Computed values

MgN2V (R-3m); r2SCAN meta-GGA; largest site-resolved magnetic moment 0.83 μ_B; magnetization 0.00 T; absolute spin polarisation at the Fermi level 0.0 %; E(lowest non-FM order) − E(FM) -8 meV per magnetic atom
Cd(OH)2 (Cm); r²SCAN+D4; volume per atom 9.8 A^3/atom [measured: volume 9.85 Å³/atom (diffraction)]
BaGe4Pd4 (I422), compare: mixture; DFT-LDA; volume in the local-density approximation 19.10 A^3/atom; LDA formation energy -0.589 eV/atom
CrLa2O6V (P21/c); r²SCAN+rVV10; mass per unit volume 6.72 g/cm3; formation energy ΔE_cp relative to the most competing phases 3 meV per atom; cohesive energy 6.73 eV/atom
I10Mg2Pb5Te2 (P-3m1); r²SCAN+rVV10; magnetization M 0.00 μ_B/atom
Sb4Te3 (R-3m); r²SCAN+rVV10; mass per unit volume 6.41 g/cm3; formation energy ΔE_cp relative to the most competing phases 6 meV per atom; cohesive energy 2.76 eV/atom; total DOS at the Fermi energy 0.03 per eV per atom
F4InNa (I41/amd); HSE06 hybrid DFT; formation energy -2.70 eV/atom
L12 NiPt3 (Pm-3m), double counting: fixed, kelvin: 600; PBEsol+DMFT at 600 K with a fixed double counting; magnetic-ion character at the poorer band edge in DMFT, set to 0 if gapless or if a wide band determines the gap 0.0 %
tsumoite (BiTe); r2SCAN meta-GGA; shear modulus G 14.4 GPa; Young's modulus 36 GPa
PdRh3Si4 (R3); r2SCAN meta-GGA; formation energy -0.69 eV/atom
ClMoS (F-43m); rev-vdW-DF2; mass per unit volume 4.78 g/cm3; formation energy ΔE_cp relative to the most competing phases -10 meV per atom
RuOF2 (Pm); r²SCAN+rVV10; formation energy -1.66 eV/atom
AgHS (P41); r2SCAN meta-GGA; volume per atom 19.0 A^3/atom
C6Cl10N4 (P-1); r²SCAN+rVV10; formation energy 0.08 eV/atom
TlCu3S2 (C2/m); r2SCAN meta-GGA; magnetization M 0.00 μ_B/atom
Bi2Ge7Te10 (R3m); HSE06 hybrid DFT; computed minimum direct energy gap 0.19 eV
La2Ga2Br (R-3m); DFT (PBE); mass per unit volume 6.19 g/cm3; formation energy ΔE_cp relative to the most competing phases 5 meV per atom; cohesive energy 4.06 eV/atom; total DOS at the Fermi energy 0.41 per eV per atom
B2Fe2ReTa (Pmn21); r2SCAN meta-GGA; formation energy -0.41 eV/atom
F7NaNiTi (Imma); r2SCAN meta-GGA; mass per unit volume 3.07 g/cm3; formation energy ΔE_cp relative to the most competing phases 25 meV per atom; cohesive energy 4.79 eV/atom
Cl6Sn2Zn (P21/c); r²SCAN+rVV10; mass per unit volume 3.91 g/cm3; formation energy ΔE_cp relative to the most competing phases 21 meV per atom; cohesive energy 3.10 eV/atom
LiMn2O4 (I41/amd); r²SCAN+U; formation energy -2.04 eV/atom [measured: LiMn2O4 (Fd-3m): formation enthalpy -1381 kJ/mol, or -2.044 eV/atom (298 K)]
Ba7In2Ni (Imm2); r2SCAN meta-GGA; formation energy -0.17 eV/atom
CrO6Ru2 (P42/mnm); DFT (PBEsol); formation energy -1.38 eV/atom
PRhSe (P213); r2SCAN meta-GGA; static dielectric constant κ 20.6
Cs3ISe (Pnma); r²SCAN+rVV10 (remark: the crystal is unstable); reaction energy for release of solid iodine 3.09 eV per I atom
AlSi3W2 (P4mm); r2SCAN meta-GGA; mass per unit volume 9.60 g/cm3; formation energy ΔE_cp relative to the most competing phases 7 meV per atom; cohesive energy 5.86 eV/atom; total DOS at the Fermi energy 0.32 per eV per atom
MnO2Ra (Cmce); r²SCAN+U; largest site-resolved magnetic moment 3.86 μ_B; magnetization 0.00 T; E(lowest non-FM order) − E(FM) -159 meV per magnetic atom
H3KMn (Pm-3m); r2SCAN meta-GGA; largest site-resolved magnetic moment 3.76 μ_B; magnetization 0.00 T; E(lowest non-FM order) − E(FM) -129.4 meV per magnetic atom
F6LiV (R-3); r²SCAN+U; computed band gap 3.65 eV
AgBiLi2 (F-43m), compare: mixture; DFT (PBEsol); electronic band gap from the PBE functional revised for solids (PBEsol) 0.00 eV
Rb2FeCrBr6 (Cc); r²SCAN+U+rVV10; current spin polarization P (maximized over direction) 0.0 %; largest altermagnetic band splitting 0.00 eV; average altermagnetic spin splitting 0.000 eV; energy of the lowest non-altermagnetic order relative to the lowest altermagnetic order -6.5 meV per magnetic atom
RbAsF6 (R-3); r2SCAN meta-GGA; formation energy -2.65 eV/atom